| Formula | Symmetry | Case | measured | Theory | Remark | Result |
|---|---|---|---|---|---|---|
| LaBiAl2O6 | I-42m | -1.5% biaxial strain in the (001) plane | - | PBE | - | E(ε) − E(0) 5.055 meV atom⁻¹; mean in-plane stress σ_∥ (positive = tensile) -4.760 GPa |
| AuCu3-type In3Sc | - | - | volume = 22.18 Å³/atom (diffraction) | PBEsol | - | volume 22.1 Å³/atom |
| Cu | - | - | volume = 11.81 Å³/atom (diffraction) | RPBE | - | volume 12.5 Å³/atom |
| TaBiO2Se2 | - | isolated sheet | - | LDA | - | DOS within ~0.2 eV of E_F 0.242 states/eV per atom |
| NbP | I41md | - | - | PBE | - | volume 16.1 Å³/atom |
| tetragonal BaAl2HfO6 (barium aluminum hafnium oxide) | P4/mmm | - | - | MACE-MPA-0 (machine-learned potential) | - | bulk elastic modulus 180 GPa |
| orthorhombic GeSi2O6 | C222 | -1.6% equibiaxial strain in (001) | - | HSE06@PBE | - | calculated E_g^dir 6.619 eV |
| monoclinic ordered Ge0.25Si0.75O2 | C2/m | -0.5% equibiaxial strain in (100) | - | PBEsol | - | directional harmonic mean hole mass ⟨1/m_h*⟩⁻¹ 1.253 m₀; E(ε) − E(0) 0.780 meV atom⁻¹; mean in-plane stress σ_∥ (positive = tensile) -2.557 GPa |
| TaTe2 (tantalum telluride) | - | isolated sheet | - | PBE | - | nearest-neighbor distance averaged over all atoms 2.809 Å; thickness excluding van der Waals radii 3.650 Å; unit-cell parameter a 3.699 Å; mean Te-site bond distance (CN = 3) 2.809 Å |
| SnGeO4 | Cmmm | -1% biaxial strain in the (001) plane | - | PBEsol+D3(BJ) | without LO-TO splitting | maximum zone-center phonon frequency (no LO-TO splitting) 800 1/cm |
| B2 NiGa | Pm-3m | - | - | PBEsol | - | C44 95.65 GPa; ν_VRH 0.374 |
| ZrRuN2 | P-3m1 | - | - | PBE | - | volume 11.1 Å³/atom |
| fcc Ti | - | - | Ti (P63/mmc): shear modulus = 43.4 GPa (single crystal, Hill average of measured single-crystal constants), Young's modulus = 105 GPa (293 K) | LDA | - | DOS within ~0.2 eV of E_F 1.586 states/eV per atom; mean Fermi velocity ⟨v_F⟩ 3.784 10⁵ m/s; arithmetic mean of the Voigt and Reuss shear moduli 35.66 GPa; E_VRH 97.59 GPa; C11 147.8 GPa; C12 111.2 GPa |
| hexagonal BN | - | +0.75% equibiaxial strain in (0001) | BN (hexagonal (layered), P63/mmc): smallest direct gap = 6.42 eV (film, 300 K, photocurrent excitation spectroscopy) | r2SCAN | - | calculated E_g^dir 4.124 eV |
| hexagonal Ta2V3Si (tantalum vanadium silicide) | P6_3/mmc | +4.5% equibiaxial strain in (0001) | - | r2SCAN | - | volume 15.3 Å³/atom |
| 1T-HfSe2 | P-3m1 | +1.5% equibiaxial strain in (0001) | unstrained HfSe2 (CdI2-type layered hexagonal, P-3m1): band gap = 1.22 eV (single crystal, 300 K, optical absorption) | GW (G0W0 from LDA) | - | calculated E_g 0.82 eV |
| orthorhombic ordered NiSi0.5Ge0.5 | Pmc2_1 | - | - | SevenNet-0 (machine-learned potential) | - | bulk elastic modulus 148 GPa |
| cubic LaB6 (lanthanum boride) | Pm-3m | - | volume = 10.26 Å³/atom (diffraction) | r2SCAN | - | volume 10.2 Å³/atom |
| BaLu2Zr | P-6m2 | - | - | PBEsol | - | volume 30.2 Å³/atom |
| β-Pt2Si | - | +2.4% equibiaxial strain in (0001) | unstrained Pt2Si (I4/mmm): volume = 15.49 Å³/atom (diffraction) | PW91 | - | volume 15.1 Å³/atom |
| Ca2TiMnO6 | Fm-3m | - | - | PBE | not the ground state | largest on-site spin moment 2.640 μ_B |
| orthorhombic Ti3VO8 (titanium vanadium oxide) | Cmmm | +2.4% equibiaxial strain in (001) | - | TPSS | - | magnetization M 0.08 μB/atom |
| trigonal TaWMo2Se8 (tantalum tungsten molybdenum selenide) | P3m1 | - | - | r2SCAN | doubtful: it includes the strain energy of another functional's geometry | ΔH_f -0.75 eV atom⁻¹ |
| CaGa2 | Fd-3m | - | - | PBEsol | - | calculated E_g 0.00 eV |